Simulation summary

AuInSn3 (Cc); revPBE; volume per atom 27 Å³/atom
AuCu3-type ScGa3; PBEsol; volume per atom 17 Å³/atom [experimental value: volume = 17.17 Å³/atom (diffraction)]
Mn3Sn (P63/mmc), (0001) biaxial strain, ε = +1.6%; r²SCAN; net magnetization 2.1 μB per atom
ordered Hg0.5Zn0.5Te (P-4m2); GW (G0W0@PBE); theoretical energy gap 0.7 eV
RbScNiN2 (P-4m2); PBEsol; DOS near E_F (about ±0.2 eV) 0.195 states/eV per atom
chalcopyrite CuInTe2; MACE-MPA-0 (machine-learned potential); volume per atom 31 Å³/atom [experimental value: volume = 29.33 Å³/atom (diffraction)]
MnMoP2 (P-6m2), at 3 GPa; SCAN; DOS near E_F (about ±0.4 eV) 0.406 states/eV per atom; max. atomic spin moment m_s 2.227 μ_B
spinel HgCr2S4; PBE; DOS near E_F (about ±0.4 eV) 0.049 states/eV per atom; DOS spin polarization near E_F 39.06 %; max. atomic spin moment m_s 3.025 μ_B [experimental value: ordered moment = 2.71 μB (for Cr, 4.2 K)]